Formula  Symmetry  System  Theory  Remark  Computed bandgap energy [eV]  measured
AgAsS  Pnma  -  WC  -  0.00  -
trigonal PbSi3C4  P3m1, No. 156  -  optB88-vdW  -  0.49  -
β-Mg3As2  P-3m1, No. 164  -  WC  -  0.91  Mg3As2 (cubic, Ia-3): band gap = 2.6 eV
Li3N-type Na3N  -  -  PBE+D3(BJ)  -  0.00  -
trigonal BaSrCaMgSi2O8  P3m1, No. 156  -3% axial strain in the [0001] direction  PBE0@PBE  -  7.34  -
tetragonal Pb2BiTaO6 (lead bismuth tantalum oxide)  I4/m, No. 87  -  PBE0@PBE  -  2.86  -
orthorhombic W-Mo compound WMo  Cmmm, No. 65  +2.4% (100) biaxial strain  DFT-LDA  -  0.00  -
tetragonal InGa2P3 (indium gallium phosphide)  I-4m2, No. 119  lattice parameters set to InGa2As3 values  RPBE  -  0.60  -
rhombohedral BiSbSeTe2  R3m, No. 160  -  GW (G0W0@PBEsol)  doubtful: the gap is so narrow that the bands may be crossed or inverted  0.09  -
AlGaMgS4 (aluminum gallium magnesium sulfide)  -  two-dimensional structure  optB88-vdW  -  0.00  -
marcasite-type OsSb2  -  +1% axial strain in the [100] direction  HSE06@PBE  -  0.67  unstrained OsSb2 (Pnnm): band gap = 0.2 eV
GdTaO4  P2/c  -  HSE  doubtful: the step to a band edge, which was taken from another method's bands, may not hold here  5.60  -
orthorhombic AlB3N4  Imm2, No. 44  -  PBE+D3(BJ)  -  2.62  -
orthorhombic In3GaN2As2  Pmm2, No. 25  -  GGA-PBEsol  -  0.00  -
WTeSe  -  sheet, +1.5% biaxial strain in its plane  GLLB-SC  -  1.73  -
orthorhombic Ni-Au-Sn compound NiAuSn8  C222, No. 21  -  DFT-LDA  -  0.00  -
tetragonal Ba2HfZrO6 (barium hafnium zirconium oxide)  P4/mmm, No. 123  lattice parameters set to Sr2HfZrO6 values  HSE06@PBE  -  5.26  -
cubic SiC7  P-43m, No. 215  under biaxial strain of +2.4% in the (001) plane, other dimensions fixed  GGA-PBE  -  2.26  -
cubic Si5Ge3  P-43m, No. 215  -  HSE  -  1.06  -
hexagonal InVC2 (indium vanadium carbide)  P63mc, No. 186  -  HSE  -  1.21  -
monoclinic Si5GeN8  Pm, No. 6  under biaxial strain of +3% in the (001) plane, other dimensions fixed  TPSS  -  3.62  -
rhombohedral AgBiSe2  R-3m  -  PBE0@PBE  -  1.19  AgBiSe2 (P-3m1): band gap = 0.6 eV (at an unstated temperature)
cubic perovskite KTaO3  -  -  HSE06@PBE  -  3.91  band gap = 3.4 eV
rhombohedral CuNbO3 (copper niobium oxide)  R-3c, No. 167  under 6 GPa  GGA-PBEsol  -  0.36  CuNbO3 (monoclinic, C2/m) at ambient pressure: band gap = 2.0 eV
high quartz (SiO2)  -  +1.5% [1-100] uniaxial strain, lateral dimensions fixed  HSE06@PBE  -  7.38  unstrained SiO2 (amorphous, fused silica): band gap = 9.0 eV (298 K)
trigonal In4Te2SeS  P3m1, No. 156  -1% (0001) biaxial strain  HSE06@PBE  -  0.60  -
Na2CdSe2  Ibam  on the lattice of Na2ZnSe2  PBE0@PBE  -  3.04  -
rhombohedral Ag2TaNbO6 (silver tantalum niobium oxide)  R3, No. 146  -  HSE06@PBE  -  3.99  -
rutile-type VF2  -  under biaxial strain of +1% in the (001) plane, other dimensions fixed  WC+U  -  1.69  -
MnP-type NiSi  Pnma  +2.4% biaxial strain in the (001) plane  GGA-PBEsol  -  0.00  unstrained NiSi (Pnma): band gap = 0 eV (a metal, no gap)
monoclinic Sb4S3Se3  P21/m, No. 11  -  PBE+D3(BJ)  -  0.78  Sb4S3Se3 (alloy, Pnma): band gap = 1.33 eV (nanostructure, optical absorption)
cubic Co-Re-Ga compound Co2ReGa  Fm-3m, No. 225  -  GGA-PBE  -  0.00  -